Computed values

1. Ga4InSb5(100) surface (space group Imm2), t_film = 4.4 Å: r2SCAN theoretical energy gap 1.20 eV
2. platinum disulfide (space group R-3m): GW (G0W0 from r²SCAN) theoretical energy gap 1.70 eV; vs experiment: PtS2 (P-3m1): band gap 0.95 eV (layer-type structure)
3. SnPb3Se4(110) surface (space group P4/mmm), t_film = 12.1 Å: HISS theoretical energy gap 1.46 eV
4. CoNbP(010) surface (space group Pnma), t_film = 3.6 Å: HSE06 theoretical energy gap 0.00 eV
5. In2Ti3Ta3 (space group I4mm): optB88-vdW theoretical energy gap 0.00 eV
6. MgHg4STe4 (space group I-4m2): SG4 theoretical energy gap 0.00 eV
7. Co2GaGe2 (space group P-3m1), (0001) surface, 4.7 Å film: r2SCAN theoretical energy gap 0.00 eV
8. Nb2Ta2CN3(11-20) surface (space group P-3m1), t_film = 6.1 Å: HSE06 theoretical energy gap 0.00 eV
9. Au5PdCa6(010) surface (space group Cmmm), t_film = 15.1 Å: TM theoretical energy gap 0.00 eV
10. Au3Ca2Sr(101) surface (space group P4/mmm), t_film = 13.8 Å: HSE06 theoretical energy gap 0.00 eV
11. PbSn5Se6 (space group C2/m), (010) surface, 19.0 Å film: HSE06 theoretical energy gap 0.16 eV
12. AuCu2RuLa4 (space group Pmm2): LDA theoretical energy gap 0.00 eV
13. Zn5SrBa4(110) surface (space group P4/mmm), t_film = 8.4 Å: HSE12s theoretical energy gap 0.00 eV
14. Al4GaP4As(010) surface (space group Cm), t_film = 3.9 Å: r2SCAN theoretical energy gap 2.48 eV
15. GaZn2CuY4(11-20) surface (space group R-3m), t_film = 4.9 Å: HSE03 theoretical energy gap 0.00 eV
16. CdHg4SSe4 (space group Imm2), (100) surface, 8.6 Å film: HSE06 theoretical energy gap 1.39 eV
17. Pd3PtTe8 (space group C2/m): r²SCAN+D3(BJ) theoretical energy gap 0.00 eV
18. Cu2MgSe2(11-20) surface (space group R-3m), t_film = 15.7 Å: HSEsol theoretical energy gap 1.45 eV
19. alpha-rubidium azide: HSEsol theoretical energy gap 5.53 eV
20. CdAgNaSe2(11-20) surface (space group P3m1), t_film = 4.3 Å: rMS-RPBEl theoretical energy gap 2.19 eV
21. Be2MgS3(010) surface (space group Cc), t_film = 10.9 Å: HSE06 theoretical energy gap 4.37 eV
22. MoNb2ZrN4(11-20) surface (space group P3m1), t_film = 6.0 Å: HSE06 theoretical energy gap 0.00 eV
23. Mn2FePtNi4Pd4 (space group P1): HSE12s theoretical energy gap 0.00 eV
24. BiSF (space group Pnma): HISS+SOC theoretical energy gap 2.37 eV
25. Ca2Au2AsSb (space group P3m1), (11-20) surface, 6.8 Å film: MVS theoretical energy gap 1.65 eV
26. La5Ag4 (space group C2/m), (010) surface, 8.0 Å film: HSE03 theoretical energy gap 0.00 eV
27. LiAlSe2 (space group I-42d), (110) surface, 8.3 Å film: HSEsol theoretical energy gap 3.76 eV; vs experiment: bulk LiAlSe2 (Pna21): band gap 3.6 eV (powder, optical band gap)
28. Al3GaInAs5(010) surface (space group Cm), t_film = 4.1 Å: HSE06 theoretical energy gap 2.48 eV
29. Mn3Sb, (111)-cut slab, thickness of about 9 Å, with substitution of the outermost Mn by Fe: HSE06 theoretical energy gap 0.00 eV
30. Ca3PClI2 (space group P4/mmm): PBEsol+D3(BJ) theoretical energy gap 1.20 eV
31. 2H-YCuO2 (space group P63/mmc): HSE06 theoretical energy gap 3.99 eV; vs experiment: YCuO2 (phase not stated): optical gap 3.5 eV
32. Al2FeMn(100) surface (space group I-4m2), t_film = 5.4 Å: HSE06 theoretical energy gap 0.00 eV